GGA-PBEsol predicts that Lu2AsPO8 (I-4m2) has a static ε_r of 9.8. In the lab, unstrained TaLuO4 (M'-type fergusonite, P2/a, P2/c) shows a static permittivity of 16.2 (ceramic, 300 K, infrared reflectivity fit). r2SCAN meta-GGA predicts that TaLuO4 (Cmcm) (on the lattice of LuVO4) has a static ε_r of 11.7.